Computed values

CaZrO3 in I4/mcm / r2SCAN / lattice parameter along the a axis 5.662 angstrom / unit-cell parameter c 8.249 angstrom / ρ_calc 4.504 g cm⁻³ / ⟨d_NN⟩ 2.160 angstrom / mean bond length at the Ca site for 12-fold coordination 2.882 angstrom [experimental value: CaZrO3 (perovskite type, Pnma): density = 4.621 g/cm³ (X-ray cell volume)]
orthorhombic indium(II) sulfide / PBEsol / lattice parameter along the a axis 4.364 angstrom / b-axis length 10.70 angstrom / unit-cell parameter c 3.955 angstrom / ρ_calc 5.286 g cm⁻³ / ⟨d_NN⟩ 2.519 angstrom / smallest interatomic separation 2.519 angstrom [experimental value: a = 4.451, b = 10.65, c = 3.946 Å (orthorhombic, single crystal, 275 K, single-crystal X-ray diffraction, on the paper's own axes), density = 5.2 g/cm³ (orthorhombic, 298 K)]